First-principles data

PBE0@PBE gives AlGaIn2O6 (space group P-6m2) a theoretical energy band gap of 3.88 eV.
SCAN predicts that TiZrPbSrO6 (space group Pmm2) (under uniaxial strain of -3% in the [001] direction) has a theoretical energy band gap of 2.84 eV.
LDA gives NbTi2Hf2N5 (space group Imm2) a theoretical energy band gap of 0.00 eV.
r²SCAN predicts that ordered Ge0.5Si0.5O2 (space group F-43m) has a theoretical energy band gap of 5.08 eV.
GGA-PBE gives ordered AlP0.8As0.2 (space group Imm2) a theoretical energy band gap of 1.44 eV.
LDA gives Sc4In2N3Sb3 (space group P3m1) a theoretical energy band gap of 0.00 eV.
HSE predicts that an isolated sheet of WSeTe has a theoretical energy band gap of 1.67 eV.
r2SCAN+D3(BJ) gives antimony telluroiodide (SbTeI) (space group P21/c) a theoretical energy band gap of 1.14 eV. Measurements on SbTeI (phase not stated) find an optical gap of 1.25 eV (along c, E parallel to c).
GGA-PBEsol predicts that SnCdLi2Se4 (space group I-42m) has a theoretical energy band gap of 1.17 eV. When SnCdLi2Se4 (Pna21) is measured, the band gap is 2.2 eV (powder, diffuse reflectance).
rVV10 predicts that Nb5P6 (space group P63/mcm) (+1.5% equibiaxial strain in (0001)) has a theoretical energy band gap of 0.00 eV.
LDA predicts that InScSi2O7 (space group C2) (-1% equibiaxial strain in (001)) has a theoretical energy band gap of 3.57 eV.
GLLB-SC gives HfSi2O6 (space group C222) (shear strain of +3.6% between the [100] and [001] directions) a theoretical energy band gap of 9.18 eV.
HSE predicts that GeSi7 (space group Pm) has a theoretical energy band gap of 0.94 eV.
rSCAN gives Ga4TeSe2S (space group Cm) a theoretical energy band gap of 0.66 eV.
GGA-PBEsol predicts that GeZrO3 (space group Amm2) has a theoretical energy band gap of 2.40 eV.
PW91 gives Nb2TaCO2 (space group Cm) a theoretical energy band gap of 0.00 eV.
PBE+SOC gives cadmium telluride (CdTe) (-2.4% equibiaxial strain in (001)) a theoretical energy band gap of 0.28 eV. In experiments on unstrained CdTe (F-43m), the band gap is 1.45 eV (bulk).
r²SCAN predicts that Ni5Pd4Fe2Mn (space group Pmm2) has a theoretical energy band gap of 0.00 eV.
r2SCAN+D4 gives InB2As3 (space group P-6m2) a theoretical energy band gap of 0.00 eV.
GGA-PBEsol gives ordered In0.25Ga0.75P (space group Cm) a theoretical energy band gap of 1.13 eV.
GGA-PBE predicts that ordered Cs0.5K0.5Cl (space group R-3m) (pressure: 2 GPa) has a theoretical energy band gap of 5.38 eV.
TPSS gives Hg2AsBr (space group P3m1) (fixed Hg2AsCl cell) a theoretical energy band gap of 0.00 eV.
SCAN predicts that CoMnS (space group F-43m) (pressure: 6 GPa) has a theoretical energy band gap of 0.00 eV.
HSE06@PBE predicts that ilmenite cadmium metastannate (space group R-3) (pressure: 3 GPa) has a theoretical energy band gap of 2.85 eV. Experimentally, CdSnO3 (ilmenite, R-3) at ambient pressure has a band gap of 3.07 eV.
r²SCAN predicts that cubic VPbO3 (spins antiparallel between neighbouring (110) planes) has a theoretical energy band gap of 0.00 eV.
r²SCAN predicts that PdIn (space group Pm-3m) (at 6 GPa) has a theoretical energy band gap of 0.00 eV. In experiments on PdIn (B2, Pm-3m) at ambient pressure, the band gap is 0 eV (a metal, no gap).
LDA gives MgBaAg2P2O8 (space group P-3m1) a theoretical energy band gap of 2.03 eV.
r²SCAN predicts that TaGeSi (space group P3212) (+2% biaxial strain in the (11-20) plane) has a theoretical energy band gap of 0.00 eV. In the lab, unstrained TaGeSi (phase not stated) shows a band gap of 0 eV (metallic, no gap).
PBE0@PBE gives silver gallium sulfide (AgGaS2) (space group P-4m2) a theoretical energy band gap of 2.34 eV. Experiment gives AgGaS2 (I-42d) a band gap of 2.67 eV (powder, UV-visible diffuse reflectance).
GGA-PBEsol gives Al3FePt4 (space group P3m1) a theoretical energy band gap of 0.00 eV.
GGA-PBEsol gives ordered Hf0.5Ti1.5N (space group Pmn21) (+2.4% (001) biaxial strain, out-of-plane dimension fixed) a theoretical energy band gap of 0.00 eV.
GGA-PBE gives SnGeSi4 (space group Imm2) a theoretical energy band gap of 0.30 eV.